First-principles data

| formula | space group | expt. | functional | remark | result |
|---|---|---|---|---|---|
| ScSbO4 | Cmmm | - | PET-OMAD-S (machine-learned potential) | - | volume 11.9 Å³/atom |
| TaTe4 | P4/mcc | TaTe4 (P4cc): volume 28.89 Å³/atom (diffraction) | LDA | - | volume 27.7 Å³/atom |
| Ba2TlSbO6 | I4/m | - | rVV10 | doubtful | hole mass (harmonic mean over directions) 1.490 m_e |
| LaMgAuAg | R3m | - | PBEsol | - | bulk modulus 68 GPa |
| RbK3Na2P2 | P3m1 | - | LC-ωPBE | - | theoretical smallest direct gap 5.244 eV; shear modulus (Hill average) 12.84 GPa; Young's modulus (Hill average) 31.87 GPa; elastic constant C11 43.27 GPa; elastic constant C12 13.98 GPa; elastic constant C13 10.73 GPa |
| In4Se3S | Pm | - | r2SCAN+D3(BJ) | - | hole mass (harmonic mean over directions) 0.250 m_e; highest zone-centre vibration of the computed cell 279.7 cm⁻¹; energy of mixing from InS and InSe in the R-3m structure 3.095 meV/atom |
| PtAg3 | Pm-3m | - | r2SCAN+SOC | - | density of states within about 0.2 eV of the Fermi level 0.304 states/eV per atom; mean Fermi velocity 8.925 10⁵ m/s |
| Ti2Ta3 | R-3m | - | PBEsol | - | resistivity times mean free path, ρλ (in the basal plane) 5.973 10⁻¹⁶ Ω m²; resistivity times mean free path, ρλ (along c) 6.027 10⁻¹⁶ Ω m²; Poisson's ratio (Hill average) 0.379; longitudinal speed of sound in a polycrystal 4.303 km/s; transverse speed of sound in a polycrystal 1.897 km/s; elastic Debye temperature 247.2 K |